Hf2Co6B (Fm-3m) (+0.75% biaxial strain in the (001) plane) was studied in PBEsol, where its cell volume per atom equals 11.5 Å^3/atom.
hexagonal diamond silicon (P6_3/mmc) (+1.5% shear strain between [0001] and [1-100]) was studied in LDA (remark: doubtful: the gap is so narrow that the bands may be inverted), where its m_e* equals 0.27 m0. In experiments on unstrained Si (Fd-3m), the electron mass is 0.26 mₑ (a conductivity mass).
Within r2SCAN, Ruddlesden–Popper Li2SrNb2O7 (I4/mmm) (+0.5% biaxial strain in the (001) plane) is found to have an elastic strain energy of 0.584 meV/atom and a ⟨σ_∥⟩ (tension positive) of 1.744 GPa.
WMoS4 (Cmm2) was studied in rSCAN, where its calculated E_g equals 1.02 eV. In the lab, WMoS4 (alloy, P63/mmc) shows a band gap of 1.4 eV (photoluminescence at ambient conditions).
ordered Mg0.4Hg0.4Zn0.2Te (I-4m2) was studied in PBEsol, where its θ_D from elastic constants equals 162.2 K.
SmPtGe (Cmcm) was studied in HSE06, where its net magnetic moment μ equals 0.00 μB/atom.
Within rMS-RPBEl, Nb4Co3Ni3Al2 (Pm) (remark: doubtful: it includes the strain energy of another functional's geometry) is found to have a formation energy per atom of -0.33 eV atom⁻¹.
MgPd2Ag (P4/mmm) was studied in HSE06, where its lowest optical phonon frequency at Γ (imaginary shown as negative) equals 92.56 cm-1.